compound, symmetry, case, theory, calculated Eg (direct) [eV], expt.
berlinite (AlPO4), P3121, +3% uniaxial strain along [11-20], LDA, 5.815, -
cubic GeTe, Fm-3m, -, rev-vdW-DF2, 0.393, -
InGaTe2, -, sheet, PBEsol+D3, 1.476, -
Cu2InAlO4, P-6m2, +1% strain applied along the [0001] axis, PBEsol, 0.903, -
1T-SnS2, -, +1.6% biaxial strain parallel to (0001), PBEsol+D3, 1.242, "unstrained SnS2 (CdI2 type (C6), P-3m1): smallest direct gap = 2.88 eV (direct transition, optical absorption)"
Sc5AlN6, P-6m2, -, revPBE, 1.512, -
MoWS4, -, two-dimensional crystal, HSEsol, 2.280, -
HfO2, Pca21, -, HSEsol, 6.077, "HfO2 (monoclinic, P21/c): smallest direct gap = 5.61 eV (powder, 300 K, diffuse reflectance)"
HfS2, Pa-3, -, HSE06@PBE, 1.652, -
HfMoO5, Pm, -1.5% strain applied along the [100] axis, PBE, 0.767, -
Ga3PAs2, P3m1, "[0001], [1-100] shear strain component = +1.5%", HSE06@PBE, 1.262, -
HgCd3S4, Pm, at 4.5 GPa, HSE06@PBE, 1.755, -
hexagonal LaBr3, -, -, HSE06@PBE, 5.394, "optical gap = 5.4 eV (10 K, synchrotron luminescence excitation spectra)"
cubic perovskite CaSnO3, Pm-3m, -, PBE+D3(BJ), 3.249, -
zinc-blende ZnSe, -, +2% biaxial strain parallel to (001), GW (G0W0@PBE), 2.174, "unstrained ZnSe (zincblende, F-43m): band gap = 2.82 eV (direct)"
CsRbGe2Cl6, P4/mmm, -, PBEsol, 0.528, -
Ba2SI2, Ibam, -, optB86b-vdW, 2.654, -
SrMgOS, R3m, -, HSE06@PBE, 3.424, -
Ca2ZrHfO6, Fm-3m, in the unit cell of Sr2ZrHfO6, mBJ, 4.553, -
Ga3P2As, P3m1, +2.25% axial strain along [0001] at fixed cross-section, PW91, 1.219, -
TiSnS4, P3m1, at 2 GPa, HSE06, 1.244, -
zinc-blende SiGe, -, +2.4% biaxial strain parallel to (110), PBE, 0.684, -
Na2MoO4, Fd-3m, +1% biaxial strain parallel to (001), SCAN, 4.824, "unstrained Na2MoO4 (Fd-3m): optical gap = 4.57 eV (absorption edge from [F(R)hv]^2 plot, UV-Vis diffuse reflectance)"
SnGa4Se7, Pc, +1% strain applied along the [001] axis, HSE06@PBE, 2.592, unstrained SnGa4Se7 (Pc): band gap = 2.55 eV